DFT results

Compound & Space group & System & Functional & Result & lab value \\
\hline
rock-salt MgS & Fm-3m & +1% biaxial strain in the (001) plane & PBEsol & atomic volume 17.6 Å³/atom & unstrained MgS (Fm-3m): volume = 17.61 Å³/atom (diffraction) \\
K2Fe3O4 & C2/c & - & PBE+U & atomic volume 15.4 Å³/atom & - \\
AlInNSb & R3m & -2% biaxial strain in the (0001) plane & LDA & strain component in the direction normal to (0001) 1.694 % & - \\
GaIn$_3$P$_4$ & Amm2 & -0.75% biaxial strain in the (001) plane & LDA & atomic volume 23.4 Å³/atom & - \\
As$_2$HfMg & I$\bar{4}$2d & - & PBE & Voigt–Reuss–Hill shear modulus 12.38 GPa; Young's modulus (Voigt–Reuss–Hill average) 34.46 GPa; C$_{11}$ 66.96 GPa; C$_{12}$ 45.56 GPa; C$_{13}$ 47.74 GPa & - \\
niobium monoarsenide & P$\bar{6}$m2 & - & optB88-vdW & atomic volume 18.1 Å³/atom & NbAs (I41md): volume = 17.39 Å³/atom (diffraction) \\
Li2Ag4PtNi & R-3m & on the lattice of Li2Mg4PtNi & PBE & mean NN distance 2.704 angstrom; mean distance d$_{avg}$ of the 8 nearest atoms from the Ag site 2.770 angstrom & - \\
AsB$_4$N$_3$ & Cm & - & r²SCAN & mean distance d$_{avg}$ of the 4 nearest atoms from the As site 1.912 angstrom & - \\